Simulation summary

1. monoclinic Pt₃PdGe₄ (Pm): PBE N(E) within ~0.2 eV of EF 0.275 states/eV per atom
2. rhombohedral In₃GaAs₂Bi₂ (R3m): LDA mean atomic volume 31 A^3/atom
3. trigonal Bi₃Se₂S (P3̄m1): PBE+D3 (remark: doubtful: it includes the strain energy of another functional's geometry) enthalpy of formation -0.2 eV/atom
4. rhombohedral ordered GaAs₀.₅Sb₀.₅ (R3m), cell parameters taken from In₂AsSb: r²SCAN (remark: doubtful) N(E) within ~0.2 eV of EF 0.042 states/eV per atom
5. monoclinic CoNiCu (Cm): PBEsol enthalpy of formation 0.1 eV/atom
6. tetragonal Li₃La (P4/mmm): PBE+D3(BJ) (remark: doubtful: it includes the strain energy of another functional's geometry) enthalpy of formation 0.3 eV/atom
7. monoclinic Ta₃MoS₅Se₃ (Cm): PBE+D3(BJ) ρ_calc 7.379 g/cm^3, average nearest-neighbor distance 2.475 Å, a-axis length 25.11 Å, lattice constant b 3.317 Å, unit cell dimension c 5.744 Å, angle between the a and c axes of the conventional cell 102.9 degrees
8. hexagonal ordered Ca₀.₇₅Sr₀.₂₅ (P6₃/mmc): PBE+D3 enthalpy of formation 0.0 eV/atom
9. Bi2Ga2As3Br3, sheet, on the lattice of Bi2In2As3Br3: HSE06@PBE theoretical energy gap 1.1 eV
10. cubic Fe₅ZnO₈ (F4̄3m): PBE maximum local spin moment 3.811 μ_B
11. tetragonal ordered MnSe₀.₅Te₀.₅ (P4̄m2): MACE-MPA-0 (machine-learned potential) (remark: not the ground state; without LO-TO splitting) top zone-centre optical mode 189 1/cm
12. GeBi4Te7 (P-3m1): PBE theoretical energy gap 0.4 eV [measured: band gap = 0.17 eV (layered, alternating Bi2Te3 quintuple and GeBi2Te4 septuple layers, PbBi4Te7 type, single crystal, 23 K, ARPES)]
13. trigonal WMo₂N₃ (P3̄m1): PET-OMAD-S (machine-learned potential) minimum optical phonon frequency ω_min at the Γ point (imaginary modes negative) 80.90 1/cm
14. SnSTe, two-dimensional (2D) nanosheet, cell parameters taken from MoSTe: PBEsol (remark: doubtful) work function Φ 5.5 eV
15. tetragonal CaCu₂GeSe₄ (I4̄): PBEsol theoretical energy gap 0.3 eV
16. tetragonal CuGaBTe₄ (I4̄), uniaxially strained by -1% along [001]: PBE N(E) within ~0.2 eV of EF 0.400 states/eV per atom, strain-induced change in total energy 0.405 meV/atom, uniaxial stress (+ tensile, − compressive) -0.424 GPa
17. tetragonal ordered Hf₀.₇₅Ti₀.₂₅O₂ (I4̄2m), cell parameters taken from Hf₃ZrO₈: PBE average nearest-neighbor distance 1.995 Å, average distance from the Ti site to its 4 nearest neighbors 1.867 Å
18. monoclinic Pt₂Ni₂GeSi₃ (Pm), (010)-plane biaxial strain: +2%: PET-OMat-S (machine-learned potential) strain-induced change in total energy 4.893 meV/atom, average of the two in-plane principal stresses (tension taken as positive) 2.566 GPa
19. half-Heusler TiPtGe (F4̄3m), uniaxially strained by +1.6% along [001]: GW (G0W0@PBE) theoretical minimum vertical band gap 2.082 eV
20. cubic BaTe (Fm3̄m), cell parameters taken from BaSe: PBE theoretical minimum vertical band gap 1.508 eV
21. cubic BaSnO₃, uniaxially strained by -0.5% along [001]: CHGNet 0.3.0+D3(BJ) (machine-learned potential) mean atomic volume 14 A^3/atom [measured: unstrained BaSnO3 (Pm-3m): volume = 13.87 Å³/atom (diffraction)]
22. tetragonal ordered PbS₀.₅Se₀.₅ (P4/mmm), uniaxially strained by -1% along [001]: PBEsol avg. transverse strain εT 0.093 %
23. La2V2O7 (Fd-3m): PET-OMat-S (machine-learned potential) Hill shear modulus 66.50 GPa, aggregate Young's modulus Y (VRH) 176.3 GPa, elastic stiffness constant C11 260.9 GPa, elastic stiffness constant C12 121.9 GPa, elastic stiffness constant C44 64.60 GPa, ν_VRH 0.325
24. rhombohedral ordered AlAs₀.₅P₀.₅ (R3m): mBJ average electron effective mass 0.37 m_0
25. tetragonal ordered In₀.₅Ga₀.₅N (P4̄m2): PBE0 theoretical energy gap 2.0 eV [measured: In0.5Ga0.5N (alloy, wurtzite, P63mc): band gap = 1.75 eV (film, 295 K, optical absorption)]
26. hexagonal Y₂InGaO₆ (P6̄m2), uniaxially strained by -1% along [11̄00]: PBEsol avg. transverse strain εT 0.354 %
27. HfGeO4 (I-4m2): PET-OMat-S (machine-learned potential) incompressibility 174 GPa [measured: HfGeO4 (I41/a): bulk modulus = 242 GPa (high-pressure angle-dispersive powder X-ray diffraction)]
28. monoclinic ordered Si₀.₅Ge₂.₅P₄ (Pm): PBE theoretical energy gap 0.0 eV
29. rhombohedral ZnHgSSe (R3m): PBEsol theoretical energy gap 0.2 eV
30. orthorhombic Ta₃CN₂ (Imm2), Imm2 site ordering, fraction of unlike pairs = 50%: PBE N(E) within ~0.4 eV of EF 0.401 states/eV per atom
31. monoclinic MgCd₂ZnTe₄ (Cm): TPSS average electron effective mass 0.11 m_0
32. trigonal TiSiC₂ (P3m1), (0001)-plane biaxial strain: +3%: PBEsol hole eff. mass (directional harmonic avg.) 4.914 m_0, strain-induced change in total energy 23.03 meV/atom, average of the two in-plane principal stresses (tension taken as positive) 10.28 GPa